Ca3HgO2(O2)2 (C2) was studied in HSEsol, where its calculated lowest direct bandgap equals 2.92 eV, its calculated E_gap with SO coupling equals 2.89 eV, its ρ_calc equals 4.83 g/cm^3 and its energy above the convex hull of competing phases equals 12 meV per atom.
RbNa2TaP8 (P4/nnc) was studied in r²SCAN+rVV10, where its calculated lowest direct bandgap equals 2.35 eV.
Li6TlLa3Te8 (P-3m1) was studied in HSE, where its calculated lowest direct bandgap equals 1.54 eV and its calculated E_gap with SO coupling equals 1.19 eV.
Within HSE, NdHoSiO4Te (Pbcm) (remark: 4f levels left out) is found to have a calculated lowest direct bandgap of 2.77 eV and a calculated E_gap with SO coupling of 2.70 eV.
Pr3ErO6 (R-3) was studied in HSE (remark: 4f levels left out), where its calculated lowest direct bandgap equals 5.50 eV and its calculated E_gap with SO coupling equals 5.43 eV.
Within HSE, Ce3HfO8 (C2/c) is found to have a calculated lowest direct bandgap of 3.44 eV.
Na2Zn3O2Se2 (C2/c) was studied in HSE, where its calculated lowest direct bandgap equals 2.60 eV and its calculated E_gap with SO coupling equals 2.50 eV.
Within r²SCAN+rVV10, Mg18GeSe6S13 (P1) is found to have a calculated lowest direct bandgap of 2.88 eV.
Within HSE, pyrite-type stannic oxide (Pa-3) is found to have a calculated lowest direct bandgap of 2.79 eV, a calculated E_gap with SO coupling of 2.68 eV, a ρ_calc of 7.61 g/cm^3 and an energy above the convex hull of competing phases of 115 meV per atom. Experimentally, SnO2 (phase not stated) has a band gap of 3.6 eV (macroscopic bulk). Experimentally, SnO2 (rutile, P42/mnm) has a band gap of 3.5 eV. Experimentally, SnO2 (tetragonal, P42/mnm) has a density of 7 g/cm³.
LiCdInS3 (C2/m) was studied in HSE06+D3, where its calculated lowest direct bandgap equals 2.42 eV, its calculated E_gap with SO coupling equals 2.41 eV, its ρ_calc equals 4.12 g/cm^3 and its energy above the convex hull of competing phases equals 72 meV per atom.
Within HSE, BN (boron nitride) (Fmm2) is found to have a calculated lowest direct bandgap of 5.93 eV. In the lab, BN (hexagonal (h-BN), P63/mmc) shows a smallest direct gap of 6.45 eV (film, doped, 300 K, photocurrent excitation spectroscopy).
Na4Ag2MnCl8 (P4/nmm) was studied in HSE, where its calculated lowest direct bandgap equals 3.68 eV.
Within HSE, Mg7W3Mo3(OH)2N12 (P3m1) is found to have a calculated lowest direct bandgap of 2.14 eV and a calculated E_gap with SO coupling of 0.88 eV.
Ta2O5 (tantala) (C2/m) was studied in HSE, where its calculated lowest direct bandgap equals 4.20 eV. Measurements on Ta2O5 (Amm2) find a band gap of 4.0 eV (powder, diffuse reflectance).
Within HSE, RbIn2Te4 (C2/m) is found to have a calculated lowest direct bandgap of 1.49 eV.
Within r²SCAN, CaMg2N2 (calcium magnesium nitride) (P-3m1) is found to have a calculated lowest direct bandgap of 2.77 eV. In experiments on it, the band gap is 3.2 eV (trigonal P-3m1, powder, 300 K, diffuse reflectance).